DFT results

At the DFT-PBEsol level, the rubidium lanthanum sulfide RbLaS₂ [R3̄m] (uniaxial [0001] strain of +1.6%, laterally clamped) (remark: without LO-TO splitting) shows a highest optical phonon frequency at Γ of 236 cm-1. According to rev-vdW-DF2, Pb₄Sn₄C₅Ge₃ [P3m1] has a V/N of 22 Å³/atom. According to PET-OMat-S (machine-learned potential), the Ti-Ta-W-Co compound TiTaW₂Co₁₂ [Amm2] (+0.75% (001) biaxial strain) has a V/N of 12 Å³/atom. Measurements on MgF2 (P42/mnm) at ambient pressure find a band gap of 12.4 eV (reflectance). According to PW91, rutile MgF₂ (5 GPa) has a theoretical smallest direct gap of 7.541 eV. According to DFT-PBE, CoPt2Al [P3m1] (at 10 GPa) has a magnetic moment per atom of 0.3 μ_B/atom. At the DFT (LDA) level, LaScBr4Cl2 [Pm] (+1.5% uniaxial strain along [001]) shows a theoretical band gap of 2.2 eV. At the DFT-PBEsol level, Al₂Hf₄CN [P3̄m1] (+1.5% (0001) biaxial strain) shows an electronic DOS in a window of about ±0.2 eV centered on the Fermi energy of 0.347 states/eV per atom, a strain energy of 5.995 meV atom⁻¹ and a mean biaxial stress (tension positive) of 4.023 GPa. At the DFT-PBE level, TiNi2Zn [Pmmm] (remark: without LO-TO splitting) shows a highest optical phonon frequency at Γ of 278 cm-1.